Simulation summary

DFT (r2SCAN) predicts that MgCdZn2S4 in Amm2 (+2.4% biaxial strain in the (010) plane) has a V/N of 22 Å^3/atom.
vdW-DF-C09 gives PbCdO₂ in P4mm a calculated Eg (direct) of 1.393 eV.
DFT (PBEsol) gives ReRhPdSn in F-43m (at 15 GPa) a cell length a of 6.188 Å, a theoretical density of 14.42 g cm⁻³, a ⟨dNN⟩ of 2.679 Å and a ⟨dNN⟩ (Re site, 8-fold coordination) of 2.679 Å.
DFT (PBEsol) predicts that Cu2Co2PAs in P4mm has a theoretical density of 8.212 g cm⁻³, a ⟨dNN⟩ of 2.244 Å, a cell length a of 3.385 Å, a c lattice constant of 6.192 Å and a mean first-shell distance ⟨R⟩ for the Co site of 2.612 Å.
PBE+D3(BJ) gives Ga₃InSe₃S in P3m1 (uniaxial [11̄00] strain of +4.5%) a cell length a of 3.908 Å, a c lattice constant of 15.74 Å, a theoretical density of 4.862 g cm⁻³, a ⟨dNN⟩ of 2.490 Å, a shortest bond length from S to its first coordination sphere of 2.407 Å and a distance from S to its farthest first-shell neighbor of 2.468 Å.
DFT (PBEsol) gives D022 Al₃Nb a V/N of 16 Å^3/atom.
DFT (PBEsol) predicts that NiPtFe₂ in Pmm2 has a DOS within ~0.4 eV of EF of 0.871 states/eV per atom, a spin polarization near the Fermi level of -33.94 % and a largest local magnetic moment (spin contribution) of 2.765 Bohr magnetons.
revTPSS predicts that NiAs-type AlAs in P6₃/mmc has a DOS within ~0.2 eV of EF of 0.187 states/eV per atom, an avg. Fermi velocity vF of 6.468 10⁵ m/s and an energy difference ΔE with respect to the wurtzite phase of 167.2 meV/atom.
DFT (PBEsol) gives CuPt in P6̄m2 an E_form of -0.1 eV/atom.
Experiment gives unstrained NiKF3 (cubic perovskite, Pm-3m) a band gap of 6.2 eV (approximate value). WC gives perovskite NiKF₃ in Pm3̄m (+1.6% equibiaxial strain in (001)) (remark: doubtful) a calculated band gap of 0.0 eV.
Experiment gives FeO (Fm-3m) a volume of 10.12 Å³/atom (298 K, diffraction). SevenNet-0 (machine-learned potential) gives B1 FeO a V/N of 11 Å^3/atom.
DFT (PBEsol) predicts that CdZn3Se2Te2 in Pm (+1.2% biaxial strain in the (001) plane) has a calculated Eg (direct) of 0.590 eV.
DFT (PBE) gives 1T-HfS₂ in P3̄m1 (-1.5% equibiaxial strain in (0001)) a hole conductivity effective mass (directional harmonic mean) of 0.597 mₑ.
PBE0@PBE gives ZrC in P6₃mc (initial space group P63mc, form 2) a calculated Eg (direct) of 1.966 eV.
DFT (r2SCAN) predicts that Cr₂ReO₆ in P4₂/mnm has a net spin moment of 0.8 μ_B/atom.
DFT (PBE) predicts that NbTaTiN₃ in C2/c has an E_form of -1.2 eV/atom.
DFT (PBEsol) gives SnLa₂SrO₆ in P2₁/c a V/N of 15 Å^3/atom.
As measured, unstrained SnO2 (P42/mnm) has a volume of 11.92 Å³/atom (diffraction). rigid-ion Morse (force field) predicts that rutile SnO₂ (+1.6% equibiaxial strain in (001)) has a V/N of 12 Å^3/atom.
DFT (PBEsol) predicts that Li4In2SbAs in P4/mmm has an E_form of -0.3 eV/atom.
LAK gives InH₂F in P4/mmm (uniaxial [001] strain of +1.5%) a DOS within ~0.2 eV of EF of 0.048 states/eV per atom.
vdW-DF gives Pt₈MoHf in P1̄ (uniaxial [001] strain of +2.4%) a DOS within ~0.2 eV of EF of 1.084 states/eV per atom, a strain energy Es of 5.605 meV/atom and a uniaxial stress σ (positive in tension) of 4.527 GPa.
DFT (r2SCAN) predicts that AlGa₂ScO₆ in P6̄m2 has an E_form of -2.6 eV/atom.
PBE+U gives Ni₄CrAg₅O₁₀ in P1̄ a V/N of 11 Å^3/atom.
optB88-vdW predicts that TaVN2 in P-6 (+5.4% shear strain between [1-100] and [11-20]) has a DOS within ~0.4 eV of EF of 0.234 states/eV per atom.
Experiment gives InPd (Pm-3m) a = 3.246 Å (CsCl type). DFT (PBEsol) gives InPd in Pm3̄m a theoretical density of 10.73 g cm⁻³, a ⟨dNN⟩ of 2.812 Å, a cell length a of 3.247 Å and a ⟨dNN⟩ (In site, 8-fold coordination) of 2.812 Å.
LAK predicts that NbTaSc₂O₈ in P2 (remark: doubtful) has a hole conductivity effective mass (directional harmonic mean) of 2.578 mₑ.
TPSS gives Ni in Fm-3m (no spin) (remark: doubtful: it includes the strain energy of another functional's geometry) a ΔE relative to the ferromagnetic (FM) start of 63.81 meV per Ni atom.
DFT (PBE) gives Tl₃PBr₆ in Fm3̄m a V/N of 36 Å^3/atom.
GFN1-xTB (tight binding) gives Ti3SnO8 in C2/m (+1.2% biaxial strain in the (001) plane) a hole conductivity effective mass (directional harmonic mean) of 0.791 mₑ, a strain energy Es of 1.625 meV/atom and an average of the two in-plane principal stresses (tension taken as positive) of 2.291 GPa.
DFT (PBEsol) predicts that BiVTe4 in C2/m has a theoretical density of 7.571 g cm⁻³, a ⟨dNN⟩ of 2.896 Å, a cell length a of 6.730 Å, a b of 3.855 Å, a c lattice constant of 13.23 Å and an interaxial angle β in the conventional cell of 100.0 deg.
DFT (LDA) predicts that ReTe₂ in P6₃/mmc has an E_form of 0.2 eV/atom.
DFT (PBE) predicts that a nanosheet of CrCoS₂Br₂ (isotropic in-plane strain of -0.5%) has a ⟨dNN⟩ of 2.356 Å, a thickness between the outermost atoms of 5.588 Å, a shortest bond length from S to its first coordination sphere of 2.256 Å and a distance from S to its farthest first-shell neighbor of 2.366 Å.